Computed values

RbWO₃ (No. 221); DFT (r2SCAN); V/N 12 Å3/atom
FeTeCl₇ (No. 1); r²SCAN+rVV10; V/N 28 Å3/atom; vs measured: volume = 29.35 Å³/atom (diffraction)
CsLi₃Te₂ (No. 129); DFT (r2SCAN); V/N 29 Å3/atom
BaPdPb₃ (No. 107); DFT (r2SCAN); V/N 30 Å3/atom